Simulation summary

Ca2PtNi3 in R-3m by DFT-LDA => average volume per atom 15.1 A^3/atom
GeSi2 in I4_1/amd, under an applied pressure of 1.5 GPa by PET-MAD-S 1.6 (machine-learned potential) => average volume per atom 20.6 A^3/atom
zircon LuVO4 by MACE-MPA-0 (machine-learned potential) => average volume per atom 13.2 A^3/atom; vs experiment: volume 12.80 Å³/atom (298 K, diffraction)
Cu2MgSiSe2Te2 in C2 by HISS+SOC => average volume per atom 24.8 A^3/atom
Tl2S in P-3m1 by r2SCAN-L => average volume per atom 32.9 A^3/atom; vs experiment: volume 28.71 Å³/atom (diffraction)
Cs5CuO2Te in P4/mmm, under an applied pressure of 1.5 GPa by r2SCAN+D3(BJ)-ATM => average volume per atom 34.9 A^3/atom
YCu4Si2 in I4/mmm by GGA-PBEsol => average volume per atom 13.8 A^3/atom
tetragonal KN3 in I4/mcm by PET-OMAD-S (machine-learned potential) => average volume per atom 16.2 A^3/atom; vs experiment: volume 16.62 Å³/atom (diffraction)
HfZr2Cu in P4/mmm, +1.6% biaxial strain in the (001) plane by optB88-vdW => average volume per atom 20.1 A^3/atom
Zr3Au3Cu2 in P-62m by r2SCAN meta-GGA => average volume per atom 18.0 A^3/atom
VGa in Cmcm, (001) in-plane biaxial strain of +1.5% by HSE06 hybrid DFT => average volume per atom 14.1 A^3/atom
CrTiSi3C5 in P3m1, (0001) in-plane biaxial strain of -0.5% by DFT-LDA => average volume per atom 10.7 A^3/atom
ZnHfO3 in R-3 by r2SCAN meta-GGA => average volume per atom 11.5 A^3/atom
ZnCrO4 in P2/c by r2SCAN meta-GGA => average volume per atom 9.9 A^3/atom
Mg2InSbO6 in R3 by PET-OMat-S (machine-learned potential) => average volume per atom 11.6 A^3/atom
Cd4S2SeTe in P3m1 by PET-OMat-S+D3(BJ) (machine-learned potential) => average volume per atom 28.3 A^3/atom
Cd3Hg2Te5 in R3m by PBEsol+D3 => average volume per atom 33.6 A^3/atom
NaSnH in P2_1/m by r2SCAN meta-GGA => average volume per atom 21.6 A^3/atom
Zn4S2SeTe in I-42m by optB86b-vdW+U => average volume per atom 22.2 A^3/atom
Hf3SnO8 in P2 by MACE-MPA-0 (machine-learned potential) => average volume per atom 12.4 A^3/atom
MgZn3Zr4Rh4 in I4mm, -0.8% [001] uniaxial strain by r2SCAN meta-GGA => average volume per atom 16.6 A^3/atom
Zr3HfCN3 in Amm2 by DFT-LDA => average volume per atom 11.8 A^3/atom
Pd6AgAu3Sn2 in Cm by DFT-LDA => average volume per atom 15.8 A^3/atom
SrCaBr2 in R-3m, +3% uniaxial strain along [1-100] by HSE06 hybrid DFT => average volume per atom 44.5 A^3/atom